Compound	Symmetry	Functional	ΔH<sub>f</sub> [eV per atom]	measured
Zn<sub>3</sub>Rh<sub>2</sub>Ba	Cmcm, No. 63	r2SCAN	-0.43	-
MnGdSrO<sub>4</sub>	I4mm, No. 107	r2SCAN+U+rVV10	-3.00	-
NO<sub>2</sub> (nitrogen dioxide)	P6<sub>3</sub>mc, No. 186	r2SCAN+D4	-0.10	-
MnCrO<sub>4</sub> (manganese chromate)	Cmmm, No. 65	PBE	-1.78	-
PbPd<sub>2</sub>Gd<sub>2</sub>	P4/mbm, No. 127	PBE	-0.82	-
CNSCl	P2<sub>1</sub>, No. 4	r2SCAN+D4	0.32	-
ZrCu<sub>2</sub>F<sub>10</sub>	P-6m2, No. 187	r2SCAN	-2.48	-
Cr<sub>2</sub>O<sub>3</sub> (chromia)	P2<sub>1</sub>2<sub>1</sub>2<sub>1</sub>, No. 19	r2SCAN+U	-2.21	Cr2O3 (R-3c): formation enthalpy = -1135 kJ/mol (298 K, Kubaschewski thermochemical tables)